Calculated properties

With PBE+D3(BJ), we obtain for a freestanding sheet of Ta2S5 in C2/m, monoclinic (2 ML) a computed VBM–CBM gap of 0.17 eV.
With HSE03, we obtain for titanium orthosilicate in Cmmm, orthorhombic a computed VBM–CBM gap of 2.37 eV.
Calculations on stishovite (silica) in P42/mnm, tetragonal with HSE06@PBE yield a computed VBM–CBM gap of 7.51 eV. When it is measured, the optical gap is 8.75 eV (single crystal, 290 K, optical absorption threshold).
Calculations on arsenic triselenide in C2/m, monoclinic with HSE06@PBE yield a computed VBM–CBM gap of 0.92 eV. In the lab, As2Se3 (amorphous) shows an optical gap of 1.8 eV (bulk glass).